Task: estimate the PBE result for the (1 0 0) face of NbTaN<sub>2</sub> (Imm2) (8.7 Å film) (remark: doubtful: it includes the strain energy of another functional's geometry).
Answer: surface energy 3.21 J/m2

Task: estimate the r²SCAN+D3(BJ)-ATM result for the (0 0 1) face of TaAlO<sub>4</sub> (C2/m) (12.3 Å film).
Answer: surface energy 1.06 J/m2

Q: What does HSE06 give for As substituting for S (site 2 of 4) in MgZn3S4 (P3m1) (6.25% As) (remark: doubtful: a missing or small moment may come from starting with too little spin, or none)?
A: The net spin magnetisation per cell is 0.000 μ_B and the maximum local spin moment is 0.000 μ_B.

Task: estimate the PBE0@PBE result for a S atom occupying a Se lattice site (S<sub>Se</sub>) (site 2 of 2) in AlSe (P-6m2) (1 in 16).
Answer: calculated max. energy gap near E<sub>F</sub> 2.553 eV and calculated occupied-unoccupied gap 2.553 eV

Q: What does LDA give for a neutral C vacancy in NaH2AlCO5 (Imma) (40-atom cell)?
A: The avg. 1NN radial relaxation around the defect (+ outward, − inward) is -0.428 Å and the greatest distance moved by any host atom is 1.402 Å.

Task: estimate the r2SCAN result for the (1 1 0) face of CsCl-type CuY (12.3 Å film) (remark: doubtful: it includes the strain energy of another functional's geometry).
Answer: surface energy 1.18 J/m2

Q: What does PBEsol give for the (101) surface of Ba2Mg (I4/mcm) (8.4 Å film)?
A: The surface energy is 0.37 J/m2.

Task: estimate the LDA result for Sn<sub>4</sub>Cs<sub>2</sub>Cl<sub>5</sub>Br<sub>5</sub> (Cm).
Answer: V/N 29.0 Å³/atom

Experiment gives HfO2 (Pbca) a volume of 11.04 Å³/atom (diffraction).
Q: What does PBE give for HfO<sub>2</sub> (Pbca)?
A: The V/N is 11.7 Å³/atom.

Task: estimate the PBE result for the (11-20) face of TaSiC<sub>2</sub> (R3m) (8.0 Å film).
Answer: near-Fermi-level density of states (DOS, window half-width ≈ 0.2 eV) 0.223 states/eV per atom

Q: What does GFN1-xTB (tight binding) give for InGaAl2P4 (Pm)?
A: The V/N is 22.7 Å³/atom.

Task: estimate the PET-OMat-S (machine-learned potential) result for a neutral missing Si atom (v<sub>Si</sub>) (site 2 of 5) in GeSi<sub>5</sub>N<sub>8</sub> (Pm) (28-atom cell, from the pure elements).
Answer: defect formation enthalpy ΔH<sub>f</sub> 11.23 eV

Q: What does SevenNet-0 (machine-learned potential) give for Ni<sub>2</sub>PdPt<sub>3</sub>Fe<sub>2</sub> (Cmmm)?
A: The bulk modulus B is 160 GPa.

Q: What does PBEsol give for the (0 1 0) face of AlInN<sub>2</sub> (Cm) (8.3 Å film)?
A: The surface energy is 1.73 J/m2.

In the lab, Fe (Im-3m) shows a bulk modulus of 170 GPa (α).
Task: estimate the optB88-vdW result for bcc Fe (Im-3m).
Answer: bulk modulus B 216 GPa

Q: What does LDA give for CuPt-ordered GaInSb<sub>2</sub> (R3m)?
A: The near-Fermi-level density of states (DOS, window half-width ≈ 0.4 eV) is 0.050 states/eV per atom.

Task: estimate the LDA result for the (0 0 1) face of ZrB<sub>12</sub> (Fm-3m) (3.7 Å film).
Answer: near-Fermi-level density of states (DOS, window half-width ≈ 0.2 eV) 0.446 states/eV per atom

Experiment gives SnSSe (alloy, P-3m1) a band gap of 1.59 eV (nanostructure, diffuse reflectance).
Q: What does HSE06@PBE give for Janus SnSSe (P3m1)?
A: The calculated band-gap energy is 1.40 eV.

Task: estimate the PBEsol result for a neutral missing P atom (v<sub>P</sub>) (next to 1 Al, 2 Ga and 1 In) in AlGaInP<sub>3</sub> (Cm) (under +1.6% of biaxial strain in the (100) plane (on the ordered crystal's own axes), 36-atom cell) (remark: doubtful).
Answer: net spin magnetisation per cell 0.216 μ_B and maximum local spin moment 0.024 μ_B

Q: What does PBE give for Ni2GeSi (P21)?
A: The a-axis length is 4.659 Å, the b-axis length is 4.559 Å, the lattice parameter c is 4.690 Å, the crystal density is 7.277 g/cm3, the mean NN distance is 2.377 Å and the β (conventional cell) is 91.90 deg.

Task: estimate the r²SCAN+rVV10 result for a neutral missing O atom (v<sub>O</sub>) (site 9 of 10) in ScYSiO<sub>5</sub> (C2) (32-atom cell, from the pure elements) (remark: doubtful: it includes the strain energy of another functional's geometry).
Answer: defect formation enthalpy ΔH<sub>f</sub> 6.26 eV

Task: estimate the MACE-MPA-0 (machine-learned potential) result for SnGe2SiO8 (P2/m).
Answer: V/N 10.0 Å³/atom

Q: What does PBE+D3(BJ) give for an atomically thin sheet of 1T-IrTe<sub>2</sub> (2 layers)?
A: The energy of cleavage is 1.09 J/m2.

Q: What does PBE give for rock salt SrTe (remark: doubtful: it includes the strain energy of another functional's geometry)?
A: The formation energy is -1.75 eV per atom.